DFT results

## delafossite PdCoO2 (R-3m), substitutional Ca impurity at the Co site, site fraction 1/7
r2SCAN meta-GGA results
lattice parameter a: 2.883 angstrom
lattice parameter c: 17.84 angstrom
average nearest-neighbor distance at the 6-coordinate dopant site: 2.169 angstrom
relative variation of the volume per atom: 4.658 %

## TiAl3-type Pd3In (I4/mmm), Li substituting for In, 1 in 8
WC results
electronic density of states near the Fermi level (within about 0.4 eV): 0.700 states/eV per atom

## Pt-Ag compound Pt3Ag2 (P1), neutral Ag vacancy (site 2 of 4), simulation box of 30 atoms
r2SCAN meta-GGA results
average outward relaxation of the first-neighbor shell around the defect: -0.051 angstrom
maximum atomic displacement in the host lattice: 0.172 angstrom

## kaolinite (H4Al2Si2O9)
r²SCAN+D3(BJ) results
lattice parameter a: 5.139 angstrom
b: 5.139 angstrom
lattice parameter c: 7.300 angstrom
crystal density: 2.658 g/cm3
mean nearest-neighbour distance: 1.334 angstrom
average layer spacing d_avg: 7.037 angstrom
experiment: a = 5.154 Å (1.5 K, neutron powder diffraction, on the paper's own axes), density 2.63 g/cm³ (kaolinite, 298 K)

## V-W-Ru compound V5WRu4 (P4/mmm), (1 1 0) facet, 8.5-Å-thick slab
PET-MAD-S 1.6 (machine-learned potential) results
E_surf: 2.65 J m-2

## MnAl2 (Fddd), (010) surface, 3.9 Å film
PBEsol+SOC results
E_surf: 2.21 J m-2

## molybdenum carbide Mo2C (R-3m), (11-20) facet, 7.4-Å-thick slab
DFT (PBEsol) results
electronic density of states near the Fermi level (within about 0.2 eV): 0.824 states/eV per atom

## ZrSnS2Te2 (Pm), freestanding sheet, 1L
r2SCAN meta-GGA results
remark: doubtful: it includes the strain energy of another functional's geometry
E_form: -0.81 eV/atom

## Mn-Pd compound Mn2Pd3 (I4/mmm), substitutional Pt impurity at the Pd site (next to 5 Mn and 9 Pd), 6.67% Pt substitution
HSE06 hybrid DFT results
remark: not the ground state; doubtful: the cells may differ in a second way, such as a distortion that only some of them made, so their differences needn't come from the stated change
electronic density of states near the Fermi level (within about 0.4 eV): 0.252 states/eV per atom
spin polarization around the Fermi energy: -15.11 %

## Ag8Ge, (100) film, about 9 Å thick
r2SCAN meta-GGA results
electronic density of states near the Fermi level (within about 0.2 eV): 0.263 states/eV per atom

## Ti2CuAl (P21/m), (001) surface, 15.0 Å film
DFT (PBEsol) results
calculated band gap: 0.00 eV

## double perovskite Sc2MnNiO6, neutral O vacancy (site 2 of 3), 40-atom supercell, elemental reference states
DFT (PBEsol) results
remark: not the ground state
E_f: 3.79 eV

## Cu-Pd-Sn compound Cu2PdSn (Pmn21), neutral antisite Pd on the Cu sublattice (site 2 of 2), 32-atom supercell, elemental reference states
PET-MAD-S 1.6 (machine-learned potential) results
E_f: -0.67 eV

## tin sulfide SnS2, substitutional O impurity at the S site in a sheet, site fraction 1/24
DFT-LDA results
VBM depth below vacuum: 6.83 eV

## rubidium lithium cobalt chloride Rb2LiCoCl6 (P-3m1), neutral H interstitial defect, simulation box of 30 atoms
B1WC results
net magnetic moment of the simulation cell (spin only): 9 Bohr magnetons
maximum spin magnetic moment on a single atom: 2.906 Bohr magnetons

## cadmium tin oxide CdSn7O8 (P4mm), substitutional Sb impurity at the Sn site (site 1 of 7), site fraction 1/14
HSE06+D3(BJ) results
substitutional energy: 1.13 eV